{"compound": "CdTe", "space_group": "P6_3/mmc", "method": "PET-MAD-S 1.6 (machine-learned potential)", "volume [Å³ per atom]": 28.6, "expt.": "CdTe (F-43m): volume 34.01 Å³/atom (diffraction)"}
{"compound": "KLi6AsO6", "space_group": "R-3m", "method": "PET-OMAD-S (machine-learned potential)", "volume [Å³ per atom]": 9.3}
{"compound": "SrAlSiO4F", "space_group": "C2/c", "method": "r2SCAN", "volume [Å³ per atom]": 11.4}
{"compound": "CsRbTe", "space_group": "P4/nmm", "system": "(001) in-plane biaxial strain of -1.5%", "method": "PBEsol+D3(BJ)-ATM", "volume [Å³ per atom]": 49.3}
{"compound": "Al5P2As2Sb", "space_group": "R3m", "method": "r2SCAN", "volume [Å³ per atom]": 23.1}
{"compound": "Heusler MnCo2Si", "space_group": "Fm-3m", "method": "BLYP", "volume [Å³ per atom]": 11.6, "expt.": "volume 11.09 Å³/atom (diffraction)"}
{"compound": "LiAgMoO4", "space_group": "I-4", "method": "BEEF-vdW", "volume [Å³ per atom]": 16.8}
{"compound": "Ru3PtNi2", "space_group": "P3m1", "method": "BEEF-vdW", "volume [Å³ per atom]": 13.5}
{"compound": "In2Te", "space_group": "R-3m", "system": "P = 8 GPa", "method": "MACE-MPA-0 (machine-learned potential)", "volume [Å³ per atom]": 26.5}
{"compound": "HfTi2Cr", "space_group": "Immm", "method": "MS0", "volume [Å³ per atom]": 16.7}
{"compound": "YGaO2Se", "space_group": "P4mm", "method": "TM", "remark": "doubtful: the cell isn't fully relaxed", "volume [Å³ per atom]": 16.4}
{"compound": "Rh5Ru", "space_group": "P4/mmm", "method": "rSCAN", "volume [Å³ per atom]": 13.7}
{"compound": "Sc2Pt3Zn", "space_group": "P-3m1", "method": "SG4", "volume [Å³ per atom]": 16.2}
{"compound": "Y3CoAl3Si2", "space_group": "P-62m", "method": "r2SCAN", "volume [Å³ per atom]": 18.8}
{"compound": "BaPbCdO2Br2", "space_group": "Cm", "method": "SevenNet-l3i5 (machine-learned potential)", "volume [Å³ per atom]": 26.1}
{"compound": "ordered Ta0.5Nb0.5Ru", "space_group": "P4/mmm", "method": "rSCAN", "volume [Å³ per atom]": 15.9}
{"compound": "Co2Ga2Ge", "space_group": "P-3m1", "method": "TM", "remark": "doubtful: the cell isn't fully relaxed", "volume [Å³ per atom]": 13.2}
{"compound": "Sc2Mg", "space_group": "Cmcm", "method": "r2SCAN+D3(BJ)", "volume [Å³ per atom]": 23.3}
{"compound": "AgAu2PSe4", "space_group": "I222", "system": "P = 1.5 GPa", "method": "HSE06", "volume [Å³ per atom]": 24.5}
{"compound": "AlRh", "space_group": "I4_1/amd", "method": "PET-OMAD-S (machine-learned potential)", "volume [Å³ per atom]": 13.6}
{"compound": "Mg2PN3", "space_group": "Cmc21", "system": "+0.5% uniaxial strain along [001]", "method": "r2SCAN+D3(BJ)", "volume [Å³ per atom]": 10.7, "expt.": "unstrained Mg2PN3 (Cmc21): volume 10.87 Å³/atom (diffraction)"}
{"compound": "BaCa4Cd", "space_group": "P4/mmm", "system": "(001) in-plane biaxial strain of +3%", "method": "HSE06", "volume [Å³ per atom]": 42.8}
{"compound": "ordered InTe0.5S0.5", "space_group": "Pmn2_1", "method": "r2SCAN", "volume [Å³ per atom]": 30.1}
{"compound": "CdZn3Te2Se2", "space_group": "Pmm2", "method": "PBEsol", "volume [Å³ per atom]": 26.4}
{"compound": "ordered GaP0.6Sb0.4", "space_group": "R3m", "system": "uniaxial strain ∥ [11-20]: +1.6%", "method": "SevenNet-0 (machine-learned potential)", "volume [Å³ per atom]": 24.0}
{"compound": "La2LiCuSi2", "space_group": "P-6m2", "method": "HSEsol+SOC", "volume [Å³ per atom]": 21.7}
{"compound": "IrCu2", "space_group": "P-3m1", "method": "HSE06", "volume [Å³ per atom]": 12.8}
{"compound": "Hf3ZrPd6Ag2", "space_group": "I4mm", "method": "HSEsol", "volume [Å³ per atom]": 16.9}
{"compound": "HfPd2", "space_group": "I4/mmm", "method": "r2SCAN+rVV10+SOC", "volume [Å³ per atom]": 16.6}
{"compound": "Be4Te3O", "space_group": "P-43m", "method": "PBEsol", "volume [Å³ per atom]": 17.3}
{"compound": "Cu2HgBrCl2I", "space_group": "P1", "system": "(001) in-plane biaxial strain of +1.6%", "method": "PBEsol", "volume [Å³ per atom]": 26.7}
{"compound": "As5P3", "space_group": "P3m1", "method": "rVV10", "volume [Å³ per atom]": 24.2}